Within r²SCAN+U, Mn$_4$Al$_5$Cr$_3$O$_{16}$ (space group Pm) is found to have a total magnetic moment per atom of 0.25 μ_B/atom.
ordered La$_2$Br$_{0.5}$Cl$_{2.5}$ (space group Cm) was studied in HSEsol, where its calculated band-gap energy equals 0.76 eV.
Within r²SCAN+rVV10, LaRh(BO$_3$)$_2$ (space group R$\bar{3}$) is found to have an atomic volume of 11.2 Å^3/atom.
Within r2SCAN, Mg$_4$Mn$_2$GeO$_8$ (space group I4/mmm) is found to have a ρ of 4.35 g/cm^3, an energy relative to the most stable decomposition products of 53 meV atom⁻¹ and a crystal binding energy relative to isolated atoms of 5.11 eV/atom.
Within DD-RSH-CAM with spin-orbit coupling, (NH$_4$)$_2$(Br$_3$)Br (space group P$\bar{4}$2m) is found to have a calculated bandgap difference (lowest direct − fundamental, DD-RSH-CAM) of 0.00 eV.
Within r²SCANh, TaMoO$_4$ (space group P2/c) is found to have an atomic volume of 11.7 Å^3/atom.
Within r2SCAN, Tl$_2$NiF$_6$ (space group Fm$\bar{3}$m) is found to have an atomic volume of 16.7 Å^3/atom.
FeMoCl$_6$ (space group P$\bar{3}$1c) was studied in r²SCAN+U+rVV10 (remark: the magnetic order is undecided), where its total magnetic moment per atom equals 0.00 μ_B/atom.
Nb5Sb4 (space group I4/m) was studied in PBE, where its elastic shear modulus equals 53 GPa and its Young's modulus of elasticity equals 135 GPa.
Sr$_5$Fe$_4$O$_{10}$ (space group I4/mmm) was studied in r²SCAN+U, where its heat of formation equals -2.44 eV/atom.
Eu$_3$Rh$_8$B$_6$ (space group Fmmm) was studied in r2SCAN, where its atomic volume equals 13.7 Å^3/atom. As measured, it has a volume of 13.71 Å³/atom (diffraction).
K2NaAgF6 (space group Fm-3m) was studied in HSE06, where its heat of formation equals -2.17 eV/atom.
Co$_3$(P$_2$O$_7$)$_2$ (space group P2$_1$/c) was studied in r²SCAN+U, where its ρ equals 3.62 g/cm^3 and its energy relative to the most stable decomposition products equals 41 meV atom⁻¹.
Within a learned potential, harmonic, on a structure that the potential relaxed and DFT didn't, Mg$_2$B$_3$H$_{13}$ (space group C2) is found to have a lowest zone-center optical phonon frequency (MLIP, imaginary shown as negative) of -21 cm⁻¹, a highest Γ-point phonon frequency without LO-TO splitting (machine-learning potential) of 2502 cm⁻¹, a phonon ω$_{min}$ over cell-doubling q (ML potential, < 0 if imaginary) of -30 cm⁻¹ and a maximum phonon frequency (machine-learning potential) of 2504 cm⁻¹.
BaPa$_2$O$_6$ (space group I4/mmm) was studied in HSE06, where its calculated band-gap energy equals 3.43 eV.
Within PBE, CrAsSe (space group P2$_1$3) is found to have an atomic volume of 19.1 Å^3/atom.
Within r²SCAN+U, NaV4O8 (space group Cm) is found to have a heat of formation of -2.44 eV/atom.
Within the learned potential PET-MAD, post-perovskite CaPtO$_3$ is found to have an energy above the crystal of the lowest-lying other structure found after optimizing both solely with an ML potential of 94 meV atom⁻¹.
Within HSEsol, RaBaCd$_4$As$_4$ (space group P4/mmm) is found to have an atomic volume of 26.0 Å^3/atom.
Within r²SCAN+rVV10, PbHgO (space group P4/nmm) is found to have an atomic volume of 22.7 Å^3/atom.
Within HSE06, half-Heusler ZrPdSn is found to have a calculated band-gap energy of 0.67 eV.
RuIr2S4 (space group C2/m) was studied in r2SCAN, where its bulk modulus K equals 141 GPa.
Within HSE06+D3, AgAu4I5 (space group I-42m) is found to have an atomic volume of 30.6 Å^3/atom.
PdAsS (space group C2/c) was studied in r²SCAN+rVV10, where its total magnetic moment per atom equals 0.00 μ_B/atom.